CaCO3 (R-3c): calculated and measured properties

### Lattice thermal conductivity at 300 K
| source | value | notes |
|---|---|---|
| measured | 3.2 W/(m K) | thermal conductivity, 313 K, Colora Thermoconductometer |
| Boltzmann equation in PET-MAD, on a structure that the potential relaxed and DFT didn't, by the Boltzmann equation in a learned potential | 3.55 W/(m K) | calculated |